DFT results

| Compound | Space group | Case | Method | Result | measured |
|---|---|---|---|---|---|
| SrAl2Se4 | I422, no. 97 | - | r2SCAN meta-GGA | calculated smallest direct gap 3.713 eV | - |
| LaBN2 | R-3m, no. 166 | -0.75% biaxial strain parallel to (10-10) | DFT (PBEsol) | calculated smallest direct gap 3.142 eV | - |
| Rb4OCl2 | I4/mmm, no. 139 | - | HSE06 hybrid DFT | calculated smallest direct gap 1.648 eV | - |
| MgHg4Se2Te3 | R3m, no. 160 | - | PBE0 | calculated smallest direct gap 0.597 eV | - |
| Cs2RbIrO6 | Fm-3m, no. 225 | - | r2SCAN meta-GGA | calculated smallest direct gap 0.682 eV | - |
| tetragonal zircon BVO | - | +0.8% uniaxial deformation along [100] | PBE0 | calculated smallest direct gap 4.636 eV; energy relative to the unstrained cell 0.450 meV/atom; uniaxial stress, positive in tension 1.237 GPa | - |
| Hf3GeO8 | Pmmm | - | DSH | calculated smallest direct gap 4.443 eV | - |
| Si2CGe | I-42d, no. 122 | (001) plane strained biaxially by -2.25%, remaining dimensions unchanged | GFN1-xTB (tight binding) | calculated smallest direct gap 0.949 eV | - |
| TaNb2S6H3 | Cm | - | DSH | calculated smallest direct gap 2.673 eV | - |
| t-selenium | - | - | HSE06+D3(BJ) | calculated smallest direct gap 1.792 eV | smallest direct gap = 1.95 eV (at an unstated temperature) |
| ordered Si0.5Ge0.5O2 | Cc, no. 9 | - | rev-vdW-DF2 | calculated smallest direct gap 4.623 eV | - |
| Lu2HfO5 | Cmcm, no. 63 | - | HSEsol+SOC | calculated smallest direct gap 5.731 eV | - |